Task: estimate the r2SCAN+rVV10 result for columbite Nb2MgO6.
Answer: formation enthalpy -3.0 eV atom⁻¹
Experimentally, Nb2MgO6 (Pbcn) has a formation enthalpy of -2576 kJ/mol (powder, DSC heat of reaction of MgO with Nb2O5).

Task: estimate the r²SCAN result for RuZn3 [I4/mmm].
Answer: formation enthalpy -0.2 eV atom⁻¹

Task: estimate the B3LYP result for SnSi15S32 [I-4, #82].
Answer: formation enthalpy -0.7 eV atom⁻¹

Task: estimate the HSE06+D3 result for PbGa4Sb2Te [I-42m, #121].
Answer: formation enthalpy -0.1 eV atom⁻¹

Q: What does r²SCAN give for Nb4TaSr2O9 [P4/mmm, #123]?
A: The formation enthalpy is -2.8 eV atom⁻¹.

Q: What does r²SCAN give for MgBaO2 [R-3m, #166]?
A: The formation enthalpy is -2.5 eV atom⁻¹.

Q: What does r²SCAN give for CaGeSe2 [Pm]?
A: The formation enthalpy is -1.2 eV atom⁻¹.

Task: estimate the HSE06 result for Na2CdSnS4 [I-4].
Answer: formation enthalpy -0.9 eV atom⁻¹

Q: What does r²SCAN give for W7Sn8AuO32 [P1, #1]?
A: The formation enthalpy is -1.8 eV atom⁻¹.

Q: What does r²SCAN give for Pt15TcSe16 [Fmmm]?
A: The formation enthalpy is -0.3 eV atom⁻¹.

Q: What does r²SCAN give for Ga2Zr3 [P4/mbm, #127]?
A: The formation enthalpy is -0.6 eV atom⁻¹.

Task: estimate the r2SCAN+U result for SnNiO3 [R-3, #148].
Answer: formation enthalpy -1.6 eV atom⁻¹

Task: estimate the r2SCAN+rVV10 result for Td-WTe2.
Answer: formation enthalpy -0.1 eV atom⁻¹
In the lab, it shows a formation enthalpy of -38 kJ/mol (single crystal, 298.15 K, fluorine combustion calorimetry).

Q: What does r²SCAN give for RuAl8Be8Si7N24 [P1, #1]?
A: The formation enthalpy is -1.3 eV atom⁻¹.

Q: What does r²SCAN give for Y2Ta3Ge4 [Pnma]?
A: The formation enthalpy is -0.7 eV atom⁻¹.

Task: estimate the r2SCAN+rVV10 result for InBi3S6 [P21/m, #11] (no spin).
Answer: formation enthalpy -0.5 eV atom⁻¹

Q: What does HSE06 give for Sr2P2O7 [P-1]?
A: The formation enthalpy is -2.9 eV atom⁻¹.

Q: What does r²SCAN give for SnGeO4 [P21/c]?
A: The formation enthalpy is -1.8 eV atom⁻¹.

Task: estimate the r²SCAN result for AlGa6La2 [C2/m, #12] (no spin).
Answer: formation enthalpy -0.5 eV atom⁻¹

Q: What does r²SCAN give for Pb2Y [I4/mmm, #139]?
A: The formation enthalpy is -0.3 eV atom⁻¹.
In the lab, Pb2Y (phase not stated) shows a formation enthalpy of -111.7 kJ/mol (direct isoperibol calorimetry).

Q: What does r2SCAN+U give for double perovskite WFeCa2O6?
A: The formation enthalpy is -2.7 eV atom⁻¹.

Task: estimate the r²SCAN result for Be32OSe31 [P-43m, #215].
Answer: formation enthalpy -1.0 eV atom⁻¹

Task: estimate the r²SCAN result for As4Se4 [P21/c, #14].
Answer: formation enthalpy -0.1 eV atom⁻¹
Experimentally, As4Se4 (P21/c) has a formation enthalpy of -154 kJ/mol (monoclinic, 298.15 K).

Q: What does r²SCAN give for InSc3O6 [R3, #146]?
A: The formation enthalpy is -3.3 eV atom⁻¹.

Task: estimate the r²SCAN result for PtW7Ta24 [Fm-3m, #225].
Answer: formation enthalpy -0.1 eV atom⁻¹

Q: What does r2SCAN+U+rVV10 give for VOBr [Pmmn, #59]?
A: The formation enthalpy is -1.9 eV atom⁻¹.

Task: estimate the r²SCAN result for beta-AlCaF5.
Answer: formation enthalpy -4.0 eV atom⁻¹

Task: estimate the r²SCAN result for MnMo17N36 [Cm].
Answer: formation enthalpy -0.4 eV atom⁻¹

Q: What does r²SCAN give for CaCs2F4 [I4/mmm, #139]?
A: The formation enthalpy is -3.5 eV atom⁻¹.

Q: What does HSEsol give for orthorhombic TiY2O5?
A: The formation enthalpy is -3.7 eV atom⁻¹.

Q: What does r²SCAN give for GaHg2AgSe4 [I-42m, #121]?
A: The formation enthalpy is -0.4 eV atom⁻¹.

Q: What does r²SCAN give for ZnCa2O3 [Cmc21, #36]?
A: The formation enthalpy is -2.6 eV atom⁻¹.